DFT results

[DFT (PBEsol)] Sn3S [#25] (remark: doubtful: the k-mesh, or the interpolation on it, may be too coarse): density of states N(E) averaged over approximately E_F ± 0.2 eV = 0.399 states/eV per atom, average electron speed at the Fermi level = 7.009 10⁵ m/s
[PBEsol+DMFT] BaNi2Ge [P63/mmc]: largest local d moment surviving at long times in the paramagnet = 0.070 Bohr magnetons, highest instantaneous on-site magnetic moment of the d electrons = 0.949 Bohr magnetons, quasiparticle mass renormalization = 1.266
[CAM-B3LYP] SrAuP [#194]: calculated minimum direct band gap = 2.295 eV
[r2SCAN+D3(BJ)] C30H36Br2N2O4 [P-1], at 0.5 GPa: V/N = 9 Å³ per atom; vs experimental value: C30H36Br2N2O4 (P-1) at ambient pressure: volume 9.52 Å³/atom (153 K, diffraction)